Computed values

AgTe2Se (I4/mmm) | revPBE+D3(BJ) (remark: doubtful) | near-Fermi-level density of states (DOS, window half-width ≈ 0.4 eV) 0.470 states/eV per atom
tantalum palladium selenide (Ta$_2$PdSe$_6$) (No. 12), freestanding sheet, thickness 1 layer | PBE+D3(BJ) | near-Fermi-level density of states (DOS, window half-width ≈ 0.2 eV) 0.151 states/eV per atom
intermetallic Fe$_2$Co$_2$PtNi(110) (No. 123), t$_{film}$ = 4.1 Å | GGA-PBE | near-Fermi-level density of states (DOS, window half-width ≈ 0.2 eV) 0.752 states/eV per atom | highest spin moment of any atom 2.972 Bohr magnetons
WP2 (C2/m), (100) surface, 11.1 Å film | PW91 | near-Fermi-level density of states (DOS, window half-width ≈ 0.2 eV) 0.417 states/eV per atom
2H-TaS$_2$, freestanding sheet, 2L | LDA (VWN) | near-Fermi-level density of states (DOS, window half-width ≈ 0.2 eV) 0.747 states/eV per atom
TaNbC2 (R-3m), (10-10) surface, 4.6 Å film | GGA-PBE | electron work function 4.40 eV
scheelite LaNbO$_4$(001), t$_{film}$ = 11.7 Å | GGA-PBE | average nearest-neighbor distance 1.964 Å | slab thickness d between the centres of the outermost atoms 10.57 Å | shortest interatomic distance d$_{min}$ 1.831 Å
zinc-blende GaP(110) (No. 216), t$_{film}$ = 7.7 Å | PBEsol+D3(BJ) | VBM depth below vacuum 5.36 eV [experimental value: ionisation energy = 6.01 eV ((110) face)]
CrWMo2As4I4, sheet | revPBE | computed E$_g$ 0.00 eV
delta-TiH2 (Fm-3m), (110) surface, 4.7 Å film | GGA-PBEsol (remark: doubtful: it includes the strain energy of another functional's geometry) | surface energy per unit area 1.85 J/m^2
MgCd$_3$S$_2$Se$_2$ (No. 8) | GGA-PBEsol | min. optical phonon freq. at Γ (imag. as negative) 37.62 1/cm
palladium nickel silicide (PdNiSi$_2$) (No. 31), (010) surface, t$_{film}$ = 5.4 Å | GGA-PBEsol | average nearest-neighbor distance 2.325 Å | slab thickness d between the centres of the outermost atoms 4.195 Å | shortest interatomic distance d$_{min}$ 2.258 Å
intermetallic ScTaMo$_4$ (No. 216), neutral molybdenum antisite on the scandium site, supercell size: 24 atoms, reference: pure elements | MACE-MPA-0 (machine-learned potential) | ΔE$_f$ 1.48 eV
strontium hafnium zirconium oxide (Sr$_2$HfZrO$_6$) (No. 14), (001) surface, t$_{film}$ = 8.8 Å | GGA-PBE | surface energy per unit area 1.17 J/m^2
lithium gold copper antimonide (Li$_4$AuCuSb$_2$) (No. 160), (11-20) surface, t$_{film}$ = 9.0 Å | GGA-PBEsol | surface energy per unit area 0.54 J/m^2
HfZrTiGeO$_8$ (No. 16) | vdW-DF-cx (remark: doubtful) | electron effective mass m* 2.27 m_0
Fe2Mn (I4/mmm), (001) surface, 21.1 Å film | GGA-PBEsol (remark: doubtful) | near-Fermi-level density of states (DOS, window half-width ≈ 0.2 eV) 1.189 states/eV per atom | spin polarization around the Fermi energy -10.94 % | highest spin moment of any atom 2.100 Bohr magnetons
Pb$_4$Te$_3$Se, freestanding sheet | GFN1-xTB (tight binding) (remark: doubtful: the cell and its end members may not have kept one structure) | ΔE$_{mix}$ vs. isostructural 2D PbSe and 2D PbTe 21.65 meV/atom
HfZr$_4$CN$_4$ (No. 8) | GGA-PBE | a-axis length 10.80 Å | lattice constant b 3.260 Å | cell length c 7.987 Å
InGaAsBi (R3m), neutral Bi-on-As antisite, 28-atom cell | optB88-vdW | computed HOMO-LUMO gap 0.000 eV
WMoS$_2$Se$_2$ (No. 187), tantalum-on-tungsten substitution, 1 of 4 replaced | PET-OMat-S+D3(BJ) (machine-learned potential) | substitution energy E$_{sub}$ -0.62 eV
Pb3SnTi2O9 (P1), neutral O vacancy (site 2 of 6), 45-atom cell | r²SCAN | mean radial shift ⟨Δr⟩ of the defect's first neighbours (negative if inward) -0.152 Å | maximum change in position of a host atom 0.469 Å
rock-salt MgO(110), t$_{film}$ = 7.4 Å | HSE06@PBE | computed min. direct gap 3.530 eV [experimental value: bulk MgO (Fm-3m): band gap = 7.7 eV (direct, optical)]
FeAsCl (Pmn21), (010) surface, 22.9 Å film | GGA-PBEsol (remark: doubtful) | surface energy per unit area 1.80 J/m^2